First-principles data

Within PET-OMAD-S (machine-learned potential), B2NP in P3m1 is found to have a K0 of 216 GPa. Within revPBE, fluorite-type PtGa2 in Fm-3m (on the lattice of AuGa2) is found to have a K0 of 55 GPa. Within PBEsol, Al₂InP₂N in I-4m2 is found to have a K0 of 98 GPa. SiRuGe in P4/nmm was studied in PBEsol, where its K0 equals 165 GPa. Within PET-OMAD-S (machine-learned potential), Sr3CaTe4 in Pm-3m is found to have a K0 of 35 GPa. HgZn2SSe2 in I-4m2 was studied in PET-OMAD-S (machine-learned potential), where its K0 equals 62 GPa. In the lab, AlN (wurtzite, P63mc) shows a bulk modulus of 208 GPa (powder, high-pressure XRD). wurtzite aluminum nitride (at 5 gigapascals) was studied in PBEsol, where its K0 equals 221 GPa. Within PBEsol, YPS₄ (yttrium thiophosphate) in I-4 is found to have a K0 of 30 GPa. Within PBEsol, L21 InPd₂Y is found to have a K0 of 119 GPa. Within PET-OMAD-S (machine-learned potential), Cd₄Te₃Se in Cm is found to have a K0 of 42 GPa. In experiments on PbTiO3 (tetragonal perovskite, P4mm) at ambient pressure, the bulk modulus is 82.4 GPa (Birch-Murnaghan fit, K0' assumed 4.0, X-ray diffraction compression). tetragonal PbTiO3 in P4mm (at 10 GPa) was studied in PET-OMAD-S (machine-learned potential), where its K0 equals 184 GPa. vacancy-ordered double perovskite Rb2SnCl6 in Fm-3m was studied in PBEsol, where its K0 equals 13 GPa. Within SevenNet-0 (machine-learned potential), Al₃CuPt in P3m1 is found to have a K0 of 125 GPa. Within PBEsol, Li₃K in Fm-3m is found to have a K0 of 9 GPa. B2 RuTi in Pm-3m (at 3 gigapascals) was studied in PBEsol, where its K0 equals 248 GPa. Within PBEsol, TiZr₂NbN₄ in P4/mmm is found to have a K0 of 289 GPa.